Calculated properties

Crystal; Symmetry; Case; Theory; Result; lab value
C22H12N2O2S; P-1; at 1 GPa; optB88-vdW; calculated lowest direct band-gap energy E_dir 0.828 eV; -
tetragonal hydrogen bromide (HBr); I4mm; -; PET-OMAD-S+D3(BJ) (machine-learned potential); cell volume per atom 21.0 A^3/atom; HBr (Cmc21): volume 23.36 Å³/atom (diffraction)